With GGA-PBEsol, we obtain for orthorhombic ordered AlP0.75As0.25 in Amm2 an E_f of -0.54 eV/atom.
With GGA-PBEsol, we obtain for CuPt-ordered Ga0.5Al0.5As (under uniaxial strain of +3.6% in the [0001] direction) an average Poisson strain of -0.675 %.
Calculations on NaCl-type AgF ((001) in-plane biaxial strain of +2.25%, no out-of-plane cell relaxation) with GGA-PBE (remark: doubtful) yield a DOS near E_F (about ±0.2 eV) of 0.120 states/eV per atom.
With BLYP, we obtain for an ultrathin sheet of PbVPCl (lattice fixed to that of TaPbPCl) (remark: doubtful) a work function φ of 3.40 eV.
Calculations on Ga3AlAs2Bi2 in P3m1 with PET-MAD-S 1.6 (machine-learned potential) yield an average volume per atom of 27.3 A^3/atom.
With rev-vdW-DF2, we obtain for trigonal MoHfCN in P3m1 a DOS near E_F (about ±0.2 eV) of 0.357 states/eV per atom and a Fermi velocity averaged over the Fermi surface of 3.957 10⁵ m/s.
Calculations on tetragonal PbGeC2 in P-4m2 (+2% [110] uniaxial strain, lateral dimensions fixed) with GGA-PBE yield a frequency of the lowest Γ-point optical mode (negative values denote imaginary frequencies) of 128.0 1/cm.
Calculations on Cu2ScAlO4 in C2/m with PBE+U (remark: doubtful) yield a direction-averaged hole mass m_h (harmonic mean) of 3.810 m₀.
Calculations on tetragonal HgMg2SeTe2 in I-4m2 with MACE-MPA-0 (machine-learned potential) yield a frequency of the lowest Γ-point optical mode (negative values denote imaginary frequencies) of 29.98 1/cm.
Calculations on monoclinic NiPt2ZrSi4 in Pm with r²SCAN (remark: doubtful: it includes the strain energy of another functional's geometry) yield an E_f of -0.48 eV/atom.
Calculations on rhombohedral Ti2BiLiO6 in R3 (+2% biaxial strain parallel to (0001)) with GGA-PBEsol (remark: doubtful) yield a direction-averaged hole mass m_h (harmonic mean) of 2.115 m₀.
With PET-OMat-S (machine-learned potential), we obtain for trigonal Al2Ti4CN in P-3m1 (P = 10 GPa) an average volume per atom of 12.8 A^3/atom.
With optB86b-vdW, we obtain for trigonal GaTlSeTe in P-3m1 a DOS near E_F (about ±0.2 eV) of 0.140 states/eV per atom.
Calculations on orthorhombic Ru2AlKO6 in Imm2 (-0.5% biaxial strain parallel to (001)) with r²SCAN yield a unit-cell parameter a of 5.772 Å, a b of 7.171 Å, a lattice parameter c of 5.188 Å, a mass density of 5.633 g/cc, a mean nearest-neighbor separation of 1.911 Å and a d_min(K–first shell) of 2.297 Å.
Calculations on AgAuSn2 in P-3m1 with r²SCAN yield a DOS near E_F (about ±0.2 eV) of 0.362 states/eV per atom and a Fermi velocity averaged over the Fermi surface of 10.59 10⁵ m/s.
Calculations on tetragonal NiCu3 in I4/mmm (under uniaxial strain of -1% in the [100] direction) with WC yield a calculated electronic band gap of 0.00 eV. Experimentally, unstrained Cu0.75Ni0.25 (alloy, Fm-3m) has a band gap of 0 eV (metallic, no gap).
Calculations on cubic TiSrO3 (+2% biaxial strain parallel to (111)) with GGA-PBE yield a unit-cell parameter a of 3.979 Å, a mass density of 4.840 g/cc, a mean nearest-neighbor separation of 2.148 Å, a d_min(Ti–first shell) of 1.990 Å, a longest Ti bond length in the first coordination shell of 1.990 Å and an ε_zz (z normal to the (111) plane) of -1.155 %. As measured, unstrained TiSrO3 (cubic perovskite, Pm-3m) has a = 3.897 Å. As measured, unstrained TiSrO3 (isometric, Pm-3m) has a density of 5.13 g/cm³ (single crystal).
With GGA-PBE, we obtain for orthorhombic SnZrCo2H6 in Amm2 (↑↓↑↓ spin stacking of (100) planes) a DOS near E_F (about ±0.2 eV) of 0.464 states/eV per atom, a spin polarization P close to the Fermi level of -4.55 % and a total energy with respect to the ferromagnetically initialised solution of -0.03 meV per Co atom.
With HSE06@PBE, we obtain for CdTe (-4.5% [111] uniaxial strain, lateral dimensions fixed) a calculated E_g (direct) of 1.238 eV. In the lab, unstrained CdTe (zinc blende, F-43m) shows a band gap of 1.5 eV.
With r²SCAN, we obtain for cubic PdNi3 in Fm-3m a magnetic moment of 0.59 μ_B/atom. As measured, Ni0.75Pd0.25 (alloy, Fm-3m) has a saturation moment per atom of 0.59 μB.
Calculations on Ti4Hf2CN in P-3m1 with PBEsol+SOC yield a DOS near E_F (about ±0.2 eV) of 0.855 states/eV per atom.
Calculations on L12 Fe3Pt in Pm-3m (-1% biaxial strain in the (001) plane) with GGA-PBE (remark: without LO-TO splitting) yield a top zone-centre optical mode of 274 1/cm.
With PET-MAD-S 1.6 (machine-learned potential), we obtain for trigonal ordered Sn1.5Ge0.5C in P3m1 ((0001) in-plane biaxial strain of -3.6%, no out-of-plane cell relaxation) an E_strained − E_unstrained of 35.25 meV/atom and an avg. in-plane stress (+ = tension) of -8.691 GPa.
Calculations on monoclinic NiFeBP in Pm (P = 6 GPa) with PET-OMat-S (machine-learned potential) yield an average volume per atom of 9.5 A^3/atom.